Simulation summary

Calculations on barium iridate (BaIrO₃) (C2/c) with r²SCAN yield a cell volume per atom of 13.7 Å³ per atom. In experiments on BaIrO3 (Pm-3m), the volume is 13.79 Å³/atom (diffraction). Calculations on the (101) surface of CeCoSi (Pnma) with RPBE yield a nitrogen adsorption energy calculated with the RPBE functional of -1.21 eV.